First-principles data

At the r2SCAN+SOC level, tetragonal C5 Nb1 Zr4 [I4/m, tetragonal] shows a DOS near EF (about ±0.2 eV) of 0.197 states/eV per atom.
According to SevenNet-l3i5 (machine-learned potential), hexagonal C2 Hf4 Se1 Te1 [P-6m2, hexagonal] (remark: without LO-TO splitting) has a top zone-centre optical mode of 592 cm⁻¹.
According to HLE17, orthorhombic Ge1 Mg2 O4 Pb1 [Pmm2, orthorhombic] has an electron effective mass of 0.48 m₀.
According to DFT (LDA), tetragonal Cs2 F5 Mn1 [P4/mmm, tetragonal] (+1% biaxial strain in the (001) plane) (remark: not the ground state) has a largest atomic spin magnetic moment of 3.546 μB, a MAE (positive for easy axis) of 0.172 meV per atom, a MAE density (easy axis if positive) of 1.387 MJ/m³, an orbital part of the moment on the most strongly magnetic element of -0.024 μB, a strain energy per atom of 0.354 meV per atom and an average in-plane normal stress (+ tensile, − compressive) of 0.399 GPa.
According to HISS, cubic Fe1 In1 Ru1 Ta1 [F-43m, cubic] has a bulk modulus B0 of 239 GPa.
According to r2SCAN+D3(BJ)+SOC, orthorhombic C1 Sr3 [Cmme, orthorhombic] has a DOS near EF (about ±0.2 eV) of 1.023 states/eV per atom.
At the PET-OMat-S (machine-learned potential) level, orthorhombic Bi1 Nb1 O4 [Cmc21, orthorhombic] shows an atomic volume of 15 Å^3/atom. Measurements on Bi1 Nb1 O4 (P-1) find a volume of 13.55 Å³/atom (diffraction).
According to HISS, Ni3In2Sn3 [R-3m] has an atomic volume of 19 Å^3/atom.
At the DFT (r2SCAN) level, orthorhombic Mn1 Pd2 [Cmcm, orthorhombic] (remark: not the ground state; without LO-TO splitting) shows a top zone-centre optical mode of 223 cm⁻¹.
At the r2SCAN+D3(BJ) level, monoclinic S5 Se3 Ta1 W3 [Cm, monoclinic] (+2% biaxial strain in the (100) plane, other dimensions held) shows a calculated bandgap of 0.0 eV.
According to DFT (r2SCAN), orthorhombic Au3 Ni1 Pt3 Sn1 [Amm2, orthorhombic] (remark: doubtful) has a DOS near EF (about ±0.2 eV) of 0.615 states/eV per atom and an electron spin polarization in an energy window around EF of -68.86 %.
According to r2SCAN+D3(BJ), CuZrF6 [I4/m] (remark: doubtful) has a hole eff. mass (directional harmonic avg.) of 2.163 m₀.